## Y<sub>2</sub>WMoSi<sub>2</sub>C [Cm, #8], uniaxial strain ε = +1% along [001]
GGA-PBEsol results
volume per atom: 17.2 Å³ per atom

## LaBiH2I4 [C2/m]
vdW-DF-C09 results
theoretical E<sub>gap</sub>: 1.60 eV

## K<sub>3</sub>SiCl<sub>7</sub> [P4/mbm, #127]
GGA-PBEsol results
theoretical minimum direct band gap: 3.262 eV

## Ga2B4As3Sb3 [P3m1]
GGA-PBEsol results
θ<sub>D</sub>^el: 424.5 K

## hafnium triselenide [Cmcm, #63], biaxial ε<sub>∥</sub> = +0.5%, (010) plane
HSE06+D3 results
theoretical E<sub>gap</sub>: 0.94 eV
expt.: unstrained HfSe3 (P21/m): band gap 1.02 eV

## antimony [C2/m, #12]
rVV10 results
remark: doubtful
polycrystalline Poisson's ratio ν (Hill average): 0.269
expt.: Sb (α-As type, R-3m): Poisson's ratio 0.25

## La<sub>4</sub>Au<sub>3</sub>Ag [Pmm2, #25]
GGA-PBEsol results
bulk elastic modulus: 69 GPa

## Ba<sub>3</sub>NaMg<sub>4</sub> [P4/mmm, #123]
WC results
density of states within about 0.2 eV of the Fermi energy: 0.899 states/eV per atom

## RbCuF<sub>6</sub> [R-3, #148]
PBEsol+D3(BJ) results
formation enthalpy: -1.45 eV/atom

## Sc<sub>2</sub>PAlO<sub>6</sub> [R3, #146]
SevenNet-l3i5 (machine-learned potential) results
lowest zone-centre optic mode frequency (negative when imaginary): 153.3 cm⁻¹

## CaPdSb [P6<sub>3</sub>/mmc, #194]
PBEsol+SOC results
remark: doubtful: it includes the strain energy of another functional's geometry
formation enthalpy: -0.85 eV/atom

## CaVF<sub>5</sub> [Immm, #71]
HSE results
remark: not the ground state
theoretical E<sub>gap</sub>: 3.53 eV